First-principles data

* Ge2SSe (space group Pmc21), sheet, 1 layer: HSE06@PBE E_vac − E_VBM 5.09 eV; vs experiment: Ge2SSe (alloy, Pnma): ionisation energy = 5.6 eV (XPS)
* trigonal AlB2P3(11-20) surface (space group P3m1, trigonal), 6.8 Å film: DFT (r2SCAN) E_vac − E_VBM 5.60 eV
* tiemannite (mercury selenide), (110)-oriented surface, 6.6 Å film: DFT (PBE) E_vac − E_VBM 5.34 eV; vs experiment: HgSe (F-43m): ionisation energy = 5.8 eV (photoelectric threshold)
* trirutile-type magnesium tantalate(100) surface, 7.1 Å film: DFT (PBEsol) E_vac − E_VBM 8.00 eV
* Pt4S4TeSe3, free-standing 2D crystal: optB88-vdW (remark: doubtful) E_vac − E_VBM 6.46 eV
* trigonal ordered In0.5Ga0.5Se (space group P3m1, trigonal), free-standing 2D crystal, 1 layer: r2SCAN+D3(BJ) (remark: doubtful) E_vac − E_VBM 6.12 eV
* monoclinic ordered Zr0.5Ti0.5O2(001) surface (space group P2/c, monoclinic), 12.7 Å film: DFT (PBEsol) E_vac − E_VBM 6.12 eV
* zinc-blende aluminum phosphide(110) surface, 5.8 Å film: HSE06@PBE E_vac − E_VBM 6.06 eV
* trigonal GaAlNP(11-20) surface (space group P3m1, trigonal), 10.6 Å film: DFT (PBE) E_vac − E_VBM 5.05 eV
* orthorhombic antimony selenide, free-standing 2D crystal, 2 layers: r2SCAN+D3(BJ) E_vac − E_VBM 5.18 eV; vs experiment: Sb2Se3 (orthorhombic, Pbnm setting, Pnma): ionisation energy = 5.13 eV ((100) face, XPS valence band edge and secondary electron cut-off)
* rhombohedral ordered MgTe0.25Se0.75(11-20) surface (space group R3m, rhombohedral), 8.7 Å film: DFT (PBE) E_vac − E_VBM 5.81 eV
* SnSSe (space group P3m1), sheet, 2 layers: DFT-LDA (remark: doubtful) E_vac − E_VBM 6.49 eV